Computed values

Crystal; Space group; Case; experiment; Theory; Volume [Å³/atom]
GaAlAs2; P3m1; -1% biaxial strain in the (0001) plane; -; GFN1-xTB (tight binding); 22
HfNb3Si3Ge; Pm; -0.5% [010] uniaxial strain; -; GGA-PBEsol; 16
Sn3Si; P3m1; -0.75% uniaxial strain along [0001]; -; PET-OMat-S (machine-learned potential); 32
Pb5S2Se3; C2/m; -; -; MACE-MPA-0 (machine-learned potential); 29
LaMn3Si2; P6/mmm; FM; -; GGA-PBEsol; 15
ZnSnO2; I4mm; -; -; LDA; 16
FePd2; P-3m1; -; -; GGA-PBE; 14
MnFe2Pd3Ni6; Pmm2; -; -; GGA-PBEsol; 12
Ga6N5P; Cm; -; -; GGA-PBE; 13
PbCuTe2; P4/mmm; -; -; PET-OMat-S (machine-learned potential); 29
NaLaRu2O6; Amm2; -; -; MACE-MPA-0 (machine-learned potential); 12
TiSnO4; P63mc; -; -; rigid-ion Morse (force field); 26
Y3Ge6N11; P4bm; +1.5% isotropic strain within the (001) plane; -; PET-OMAD-S+D3(BJ) (machine-learned potential); 13
CuRh2Se4; Fd-3m; +0.5% biaxial strain in the (110) plane; -; GGA-PBEsol; 19
In2NP; P3m1; -; -; PET-MAD-S 1.6 (machine-learned potential); 20
ZnTe; F-43m; -2% biaxial strain in the (110) plane; unstrained ZnTe (F-43m): volume 28.22 Å³/atom (diffraction); bond-order (force field); 27
ordered Si0.5Ge2.5N4; Pm; -; -; GGA-PBEsol; 12
GaAlNP; Pmm2; -1% isotropic strain within the (001) plane; -; r2SCAN+D3(BJ); 15
CdZn3O4; P3m1; +4.5% uniaxial strain along [0001]; -; LDA; 13
OsRuB4; Pmm2; -; -; GGA-PBEsol; 9
ordered AlAs0.5Sb0.5; P-4m2; -; -; MACE-MPA-0 (machine-learned potential); 26
Co2PtNiSi4; Pm; +1.2% [010] uniaxial strain; -; GGA-PBEsol; 12
TaV2MoCN3; P3m1; -1.2% isotropic strain within the (0001) plane; -; MACE-MPA-0 (machine-learned potential); 10
InGa3AlN5; Cm; +2% [100] uniaxial strain; -; GFN1-xTB (tight binding); 14